GGA-PBE run on FTi (No. 216), at 10 GPa finished: density of states within about 0.2 eV of the Fermi level = 1.313 states/eV per atom, mean Fermi velocity = 2.254 10⁵ m/s
PBE+D3(BJ) run on TiReS3Se (P3m1), at 6 GPa finished: volume = 16.8 Å³/atom
PBE+D3(BJ) run on PSe (P-3m1), +0.75% uniaxial strain along [11-20] finished: energy relative to the unstrained cell = 0.345 meV/atom, uniaxial stress, positive in tension = 0.782 GPa
DFT-LDA run on HgPbS2 (No. 166) finished: lowest optical phonon at the zone centre (negative if imaginary) = 67.11 cm⁻¹
PET-MAD-S 1.6 (machine-learned potential) run on GeLi2MoO6 (No. 148) finished: volume = 9.4 Å³/atom
GGA-PBEsol run on CHf2 (No. 166) finished: density of states within about 0.2 eV of the Fermi level = 0.529 states/eV per atom, mean Fermi velocity = 3.915 10⁵ m/s
r²SCAN run on ReSnTe4 (No. 10) finished: mean distance from the Re site to its 6 nearest neighbours = 2.693 Å
GGA-PBEsol run on AuCu3-type In3Sc, -2% biaxial strain in the (001) plane finished: density = 7.513 g/cm³, mean distance to the nearest neighbour = 3.084 Å, shortest distance from In to its first shell of neighbours = 3.084 Å, longest distance from In to its first shell of neighbours = 3.142 Å, strain normal to the (001) plane = 1.666 %
PBE+D3(BJ) run on Mo2S7SeW2 (No. 6), -0.8% biaxial strain in the (001) plane finished: hole mass (harmonic mean over directions) = 0.761 m_e, energy relative to the unstrained cell = 2.184 meV/atom, mean in-plane stress, positive in tension = -2.328 GPa
GGA-PBE run on orthorhombic MgN2Si finished: volume = 10.9 Å³/atom
GGA-PBEsol run on Co7Rh (No. 12), -1% uniaxial strain along [001] finished: lattice constant a = 8.623 Å, lattice constant b = 5.005 Å, lattice constant c = 4.260 Å, density = 9.853 g/cm³, mean distance to the nearest neighbour = 2.444 Å, shortest distance from Co to its first shell of neighbours = 2.412 Å
SCAN run on HfO3Pb (No. 221), on the lattice of PbTiO3 finished: computed smallest direct gap = 2.815 eV; vs experimental value: unstrained HfO3Pb (perovskite, Pbam): band gap 3.4 eV (optical measurement)
GGA-PBEsol run on C2Hf3N4Nb3 (No. 12), C2/m order with 50% unlike pairs finished: volume = 11.1 Å³/atom
vdW-DF-cx run on C2NbTa (No. 174), +2.4% biaxial strain in the (0001) plane finished: computed band gap = 0.00 eV
r²SCAN+D3(BJ) run on SSeTa (No. 186), at 1 GPa finished: volume = 20.4 Å³/atom
GGA-PBE run on ZrTiSi2 (Pmn21), -1.2% biaxial strain in the (001) plane finished: density of states within about 0.2 eV of the Fermi level = 0.300 states/eV per atom, energy relative to the unstrained cell = 5.279 meV/atom, mean in-plane stress, positive in tension = -3.922 GPa
r²SCAN+SOC run on AuSi4 (No. 68) finished: density of states within about 0.4 eV of the Fermi level = 0.351 states/eV per atom
PBEsol+D3(BJ) run on BiKMg (No. 129) finished: volume = 30.7 Å³/atom
HSE03 run on L12 Pd3Sn (No. 221) finished: computed band gap = 0.00 eV
GGA-PBE run on C3GeSn4 (No. 215) finished: lowest optical phonon at the zone centre (negative if imaginary) = 90.31 cm⁻¹
r²SCAN+rVV10 run on PdTaNbSe6 (Cm), -1.5% biaxial strain in the (001) plane finished: volume = 21.7 Å³/atom
MACE-MPA-0 (machine-learned potential) run on O3TiY (No. 221) finished: bulk modulus = 214 GPa; vs experimental value: O3TiY (GdFeO3-type perovskite, Pnma): bulk modulus 163 GPa (isothermal, from high-pressure compression)
HSE06@PBE run on AgNa3O (No. 221), -1.6% biaxial strain in the (001) plane finished: computed smallest direct gap = 1.378 eV
GGA-PBEsol run on Mg2O5Zn3 (No. 8), +2.4% biaxial strain in the (001) plane finished: computed smallest direct gap = 1.459 eV; vs experimental value: Zn0.6Mg0.4O (alloy, wurtzite, P63mc): optical gap 4.35 eV (film, 298 K, direct-gap plot, excitonic edge, barrier layer, optical transmittance)